1. Pr$_{3}$Sm$_{2}$Ge$_{3}$ in P4/m, no. 83: r²SCAN (remark: 4f moments left out) largest atomic moment 0.27 μB, magnetisation 0.15 T, size of the spin polarisation at Fermi level 40 %, lead of parallel spins over the best other order 4 meV per magnetic atom
2. rock-salt HfN in Fm-3m: GGA-PBEsol volume 11 Å³ per atom; vs expt.: volume 11.53 Å³/atom (diffraction)
3. ScMnCo in Imma, no. 74, (101)-oriented surface: r²SCAN surface energy 2.0 J/m²
4. Mg5Si3 in P63/m: GGA-PBEsol volume 19 Å³ per atom